DFT results

- ScBiSb2Te6, neutral Te vacancy (site 2 of 6) in a sheet, 20-atom cell: r2SCAN+rVV10 (remark: doubtful) ionization potential 5.08 eV
- c-elemental silicon, (001)-oriented surface, film thickness: 10.9 Å, termination: H: vdW-DF-cx (remark: doubtful: it includes the strain energy of another functional's geometry) surface energy referenced to the bulk and molecular H2 0.599 J/m2
- Zn6Se2STe3 (P31m): Stillinger-Weber (force field) volume 25.2 Å^3/atom
- In1 S2 Se2 Ta1 (Pm, No. 6), sheet, 2-layer: HSE06 calculated bandgap 0.60 eV
- L11 CoPt: MEAM (force field) volume 13.6 Å^3/atom [measured: CoPt (P4/mmm): volume 13.34 Å³/atom (diffraction)]
- Ba6 Bi1 N2 Sb1 (P-6m2, No. 187): RPBE E_f -0.72 eV atom⁻¹
- ordered Sc0.5In0.5N (P3m1, No. 156), (11-20)-oriented surface, slab thickness = 3.5 Å: LDA ionization potential 4.59 eV
- Al3 As1 N2 (P3m1, No. 156): GGA-PBE calculated bandgap 0.00 eV
- TiCrBr2Cl4, sheet: GGA-PBE (remark: doubtful: it includes the strain energy of another functional's geometry) E_f -1.31 eV atom⁻¹
- LaCu2In (Fm-3m): r²SCAN density of electronic states g(E) within roughly 0.2 eV on either side of the Fermi level 0.366 states/eV per atom, mean carrier speed at the Fermi energy 5.865 10⁵ m/s
- Cd1 Hg2 Mg2 S2 Te3 (Cm, No. 8), (010)-oriented surface, slab thickness = 6.5 Å: GGA-PBE ionization potential 5.48 eV
- CuCrS2 (copper chromium disulfide) (R3m, No. 160), Te incorporated on the S sublattice (TeS) (4-fold site), substitution level 1/14: PET-OMat-S (machine-learned potential) substitutional energy 1.41 eV
- rutile-type manganous fluoride, Bi incorporated on the Mn sublattice (BiMn), substitution level 1/8: GGA-PBEsol (remark: doubtful: the run may have ended in a false, metastable or unconverged electronic or spin state) total spin magnetic moment of the cell 6 Bohr magnetons
- RhCo2 (Immm), (010) surface, 3.6 Å film: MACE-MPA-0 (machine-learned potential) specific surface energy 2.28 J/m2
- Cd5 Hg2 Se1 Te6 (Imm2, No. 44), P incorporated on the Te sublattice (PTe) (site 1 of 3), substitution level 1/12: GGA-PBE substitutional energy 1.37 eV
- Ge1 P3 Si2, sheet: PBEsol+D3 (remark: doubtful: the result may have an error that comes from the set-up or the analysis) ionization potential 5.66 eV